DFT results

S2Se2Sr5Te (Cm, no. 8) was studied in BEEF-vdW, where its ΔEf equals -2.1 eV per atom.

Ti3ZnGa3Ge2 (P-62m) was studied in DFT-LDA (remark: doubtful: it includes the strain energy of another functional's geometry), where its ΔEf equals -0.3 eV per atom.

Ge2SSe3 (Cm, no. 8) was studied in SevenNet-l3i5+D3(BJ) (machine-learned potential) (remark: doubtful: it relaxed to a cell whose proportions differ from the given one's by over 8%), where its ΔEf equals -0.2 eV per atom.

Within r²SCAN, AgIn2PSe2 (I-4m2, no. 119) is found to have a ΔEf of -0.5 eV per atom.

Ga3HfRh6Zr2 (Immm, no. 71) was studied in PET-MAD-S 1.6 (machine-learned potential), where its ΔEf equals -0.9 eV per atom.

Cd3Mg3S2Se4 (P3m1, no. 156) was studied in HSE, where its ΔEf equals -1.1 eV per atom.

SrCrF6 (R-3) was studied in r²SCAN+rVV10, where its ΔEf equals -3.4 eV per atom.

Within r²SCAN+D3(BJ)-ATM, N5Ta2V3 (P-6m2, no. 187) is found to have a ΔEf of -1.3 eV per atom.

Within GGA-PBEsol, AgCaSbO4 (I-4) is found to have a ΔEf of -1.4 eV per atom.

Li12Bi3Sb (Pm-3m) was studied in DFT-LDA, where its ΔEf equals -0.6 eV per atom.

Au2Cl2CsI (P21/m, no. 11) was studied in r²SCAN+SOC, where its ΔEf equals -0.8 eV per atom.

Within WC, BiCu2LiS4 (I-42m, no. 121) is found to have a ΔEf of -0.4 eV per atom.

AgNaSe6Sr2Y2 (Amm2, no. 38) was studied in r²SCAN, where its ΔEf equals -1.8 eV per atom.

Within HSE, Ag3PSe4 (Pmn21, no. 31) is found to have a ΔEf of -0.2 eV per atom.

Within vdW-DF-cx, O6Sr2VW (Fm-3m, no. 225) (remark: not the ground state; doubtful: it includes the strain energy of another functional's geometry) is found to have a ΔEf of -3.0 eV per atom.

Within DFT-LDA, Co2MnSn3 (Cmmm, no. 65) (remark: doubtful: it includes the strain energy of another functional's geometry) is found to have a ΔEf of -0.1 eV per atom.

C2PSnTi4 (P-6m2, no. 187) was studied in GGA-PBEsol, where its ΔEf equals -1.0 eV per atom.

Within vdW-DF-cx, β-YAl3 (R-3m) is found to have a ΔEf of -0.5 eV per atom. As measured, YAl3 (P63/mmc) has a formation enthalpy of -185.6 kJ/mol, or -0.4809 eV/atom (Calvet calorimetry).

Within PET-OMat-S (machine-learned potential), AuCuGa4La6 (I4/mmm, no. 139) is found to have a ΔEf of -0.5 eV per atom.

CsRb2BiF6 (R3) was studied in GGA-PBEsol, where its ΔEf equals -2.6 eV per atom.

AlBa2NbO6 (P4/mmm, no. 123) was studied in r²SCAN, where its ΔEf equals -3.2 eV per atom.

AgIn2Sn2 (P3m1, no. 156) was studied in HSE (remark: doubtful: it includes the strain energy of another functional's geometry), where its ΔEf equals 0.1 eV per atom.

Bi4Cd2GeSi (I-4, no. 82) was studied in GGA-PBEsol, where its ΔEf equals 0.2 eV per atom.

Within r²SCAN, AuTi3 (Cmcm, no. 63) is found to have a ΔEf of -0.3 eV per atom.

Mg5STe4 (I-4m2, no. 119) was studied in GGA-PBEsol, where its ΔEf equals -0.9 eV per atom.

Within r²SCAN, AgGaY2 (Amm2, no. 38) is found to have a ΔEf of -0.5 eV per atom.

Within GGA-PBEsol, AgInTi3Zr3 (R3, no. 146) is found to have a ΔEf of -0.1 eV per atom.

Within r²SCAN+D3(BJ), Au2BrI (P42cm, no. 101) is found to have a ΔEf of -0.2 eV per atom.

Within TM, H6O2ICl (R3m) (remark: doubtful: it includes the strain energy of another functional's geometry) is found to have a ΔEf of -0.7 eV per atom.

Within HSE, NaRhSe2 (R-3m, no. 166) is found to have a ΔEf of -0.9 eV per atom.

Within optB86b-vdW, AgNi2PdTi8 (I4/mmm, no. 139) (remark: doubtful: it includes the strain energy of another functional's geometry) is found to have a ΔEf of -0.3 eV per atom.

Mg2S3Se2Sn3 (R-3m, no. 166) was studied in rSCAN (remark: doubtful: it includes the strain energy of another functional's geometry), where its ΔEf equals -0.8 eV per atom.